First-principles data

Compound & Space group & Theory & Atomic volume [Å³/atom] & measured \\
\hline
B33 ZrNi & Cmcm & RPBE & 17.2 & volume 16.65 Å³/atom (diffraction) \\
spinel ZnCo$_{2}$O$_{4}$ & - & HSEsol & 9.1 & - \\
B1 LiCl & - & HSE06+D3 & 15.6 & volume 17.00 Å³/atom (diffraction) \\
hauerite (MnS$_{2}$) & - & OFR2 & 17.5 & volume 18.76 Å³/atom (diffraction) \\
antifluorite Be2B & Fm-3m & rev-vdW-DF2 & 7.9 & volume 8.49 Å³/atom (diffraction) \\
PbCuAsS3 & Pmn21 & DFT-LDA & 21.1 & volume 22.44 Å³/atom (diffraction) \\
dioptase (CuSiO$_{3}$·H$_{2}$O) & - & r²SCAN, at 300 K with vibrations & 10.0 & volume 9.99 Å³/atom (diffraction) \\
KBO$_{2}$ & R$\bar{3}$c, #167 & GGA-PBEsol & 14.1 & volume 14.37 Å³/atom (diffraction) \\
wadeite-type K$_{2}$Si$_{4}$O$_{9}$ & - & r²SCAN0 & 11.9 & volume 12.00 Å³/atom (diffraction) \\
BaGa4Se7 & Pc & HSE06 hybrid DFT & 27.1 & volume 26.01 Å³/atom (93 K, diffraction) \\
T′-Nd$_{2}$CuO$_{4}$ & - & GGA-PBEsol & 13.4 & volume 13.57 Å³/atom (293 K, diffraction) \\
LiBH4 & Pnma & DFT-LDA & 7.7 & - \\
L12 ZrRh$_{3}$ & - & BEEF-vdW & 15.7 & volume 14.68 Å³/atom (diffraction) \\
K$_{2}$Au$_{2}$SnS$_{4}$ & P$\bar{1}$, #2 & vdW-DF2 & 29.7 & volume 26.85 Å³/atom (diffraction) \\
B2 TiRu & Pm-3m & PET-OMATPES (a learned potential that was trained on r²SCAN), at its own relaxed structure and not DFT's & 14.4 & volume 14.42 Å³/atom (diffraction) \\
rock salt CrN & Fm$\bar{3}$m, #225 & r2SCAN meta-GGA & 8.9 & volume 8.92 Å³/atom (diffraction) \\
Ga2Sn2S5 & Pna21 & rVV10 & 24.4 & volume 23.33 Å³/atom (diffraction) \\
FeB-type MnB & - & PBE+D3 & 8.1 & volume 8.59 Å³/atom (300 K, diffraction) \\
perovskite YTiO$_{3}$ & Pnma, #62 & GGA-PBE & 11.7 & volume 11.55 Å³/atom (293 K, diffraction) \\
CsCl-type YAu & - & DFT-LDA & 21.7 & volume 22.54 Å³/atom (diffraction) \\
Rb$_{5}$Li$_{6}$B$_{11}$O$_{22}$ & C2, #5 & optB88-vdW & 12.4 & volume 12.34 Å³/atom (153 K, diffraction) \\
B19 TiPt & - & vdW-DF-cx & 15.2 & TiPt (Pm-3m): volume 16.26 Å³/atom (diffraction) \\
Rb2Cu2TiS4 & P42/mcm & GGA-PBE & 23.8 & volume 22.95 Å³/atom (153 K, diffraction) \\
Th$_{3}$Si$_{2}$ & P4/mbm, #127 & SCAN & 25.4 & volume 25.50 Å³/atom (diffraction) \\
alpha-TeO$_{2}$ & P4$_{1}$2$_{1}$2, #92 & r²SCAN+rVV10 & 14.6 & volume 14.70 Å³/atom (diffraction) \\
monoclinic CuF$_{2}$ & - & HSE06 hybrid DFT & 11.8 & volume 11.45 Å³/atom (diffraction) \\
zircon-type LuVO$_{4}$ & I4$_{1}$/amd, #141 & PBE0 & 12.8 & volume 12.80 Å³/atom (298 K, diffraction) \\
GaMo4S8 & F-43m & rev-vdW-DF2 & 17.8 & volume 17.77 Å³/atom (diffraction) \\
Sr-åkermanite (Sr$_{2}$MgSi$_{2}$O$_{7}$) & P$\bar{4}$2$_{1}$m, #113 & AM05 & 13.9 & volume 13.81 Å³/atom (293 K, diffraction) \\
scheelite-type CaMoO$_{4}$ & - & vdW-DF-cx & 12.8 & volume 12.98 Å³/atom (diffraction) \\
Heusler Ni$_{2}$TiIn & - & MS2 & 13.8 & - \\
SiI4 & Pa-3 & PBE+D3 & 41.0 & volume 42.98 Å³/atom (diffraction) \\